First-principles data

crystal; space group; system; experiment; method; remark; highest Γ-point phonon frequency [cm^-1]
CdKNaS4Sn; #82; -; -; HSE06; without LO-TO splitting; 360
AlInN3Sc; #156; at 2 GPa; -; r²SCAN; without LO-TO splitting; 690
BaCaPd; #11; -; -; PET-OMat-S (machine-learned potential); without LO-TO splitting; 172
rhombohedral bismuth selenide; #166; -1.5% uniaxial strain along [0001]; Bi2Se3 (R-3m): highest zone-centre phonon 178 cm⁻¹ (at 4 K, by Raman scattering, on a single crystal); LDA; without LO-TO splitting; 180
barium zirconate (BaZrO3); #74; -; BaZrO3 (cubic perovskite, Pm-3m): highest zone-centre phonon 516 cm⁻¹ (single crystal, infrared reflectivity with Kramers-Kronig analysis); PBEsol; without LO-TO splitting; 790
chalcopyrite magnesium germanium phosphide; -; -; -; HISS+SOC; without LO-TO splitting; 407
ScNb2Mn3; P4/mmm; -; -; PBEsol; without LO-TO splitting; 270
MgSc2Se2Te2; P1; -; -; PBEsol; without LO-TO splitting; 290
Cd2Pb2S3Te; #6; -; -; SevenNet-0 (machine-learned potential); without LO-TO splitting; 256
Na2Se5; #12; on the lattice of Na2Te5; -; r²SCAN; without LO-TO splitting; 262
MgSc2Sn; #123; -; -; PBEsol; without LO-TO splitting; 277
Nb5W2; #166; on the lattice of Ta2Nb5; -; PBEsol; without LO-TO splitting; 226